Calculated properties

Compound & Symmetry & System & Method & Remark & Result & experiment \\
\hline
Rh3TiY2 & P4/mmm & - & PET-OMat-S (machine-learned potential) & - & G_H 48.03 GPa; Young's modulus E in the Hill approximation 128.1 GPa; elastic constant C11 211.6 GPa; elastic constant C12 71.16 GPa; elastic constant C13 92.17 GPa; elastic constant C33 219.1 GPa & - \\
Pb2CdSn3S6 & C2/m & - & optB88-vdW & - & computed bandgap energy 0.65 eV & - \\
Ir5Ni & P4/mmm & - & HSE06 hybrid DFT & without LO-TO splitting & highest-frequency Γ mode without LO–TO splitting 271 1/cm & - \\
BaCu2GeS4 & P3121 & +1.6% biaxial strain in the (0001) plane & GGA-PBEsol & - & computed bandgap energy 0.99 eV & unstrained BaCu2GeS4 (P3121): band gap = 2.49 eV (UV-vis diffuse reflectance) \\
Ca2CrMoO8 & I-4m2 & - & HSE06 hybrid DFT & - & computed bandgap energy 4.07 eV & - \\
ordered Si0.5Sn0.5 & P3m1 & biaxial ε_∥ = -1.2%, (10-10) plane & r2SCAN meta-GGA & - & atomic volume 26.8 Å³ per atom & - \\
D019 Fe3Ga & P63/mmc & [0001] axis strained uniaxially by +1.6% & DFT-LDA & - & D(E) averaged from about 0.2 eV below to about 0.2 eV above E_F 1.079 states/eV per atom; spin polarization P close to the Fermi level 15.83 %; largest on-site spin moment 1.771 μ_B; E(ε) − E(0) 2.592 meV atom⁻¹; tension-positive uniaxial stress 5.008 GPa & unstrained Fe3Ga (Fm-3m): ordered moment = 1.7 μB (for Fe) \\
CoNiZnZr & F-43m & - & MACE-MPA-0 (machine-learned potential) & without LO-TO splitting & highest-frequency Γ mode without LO–TO splitting 211 1/cm & - \\
Au6CuZn2 & P-1 & - & PET-MAD-S 1.6 (machine-learned potential) & doubtful & bulk modulus B_0 115 GPa & - \\
ordered Zn0.25Cd0.75Te & I-42m & - & r2SCAN meta-GGA & - & atomic volume 33.4 Å³ per atom & - \\
VAu & P4/nmm & at 16 GPa & HSE12s & doubtful & wavenumber of the lowest-lying optical phonon at the Brillouin zone centre (negative if imaginary) 99.36 1/cm & - \\
Ba6S5Te & C2/m & applied [001]–[010] shear of +2.25% & PET-MAD-S 1.6 (machine-learned potential) & - & E(ε) − E(0) 1.262 meV atom⁻¹; shear component of the stress tensor 0.533 GPa & - \\
BaMg2As2O8 & R-3 & - & HSE06 hybrid DFT & - & computed bandgap energy 5.76 eV & - \\
CoGeMnZr & F-43m & - & GGA-PBEsol & without LO-TO splitting & highest-frequency Γ mode without LO–TO splitting 247 1/cm & - \\
AgBS2 & C2/c & under biaxial strain of -3% in the (001) plane, other dimensions fixed & ωB97X & - & computed minimum direct band gap 7.515 eV & - \\
Sn3Pb5O12 & P1 & -0.5% biaxial strain in the (001) plane & DD-r2SCANH+SOC & - & computed bandgap energy 2.00 eV & - \\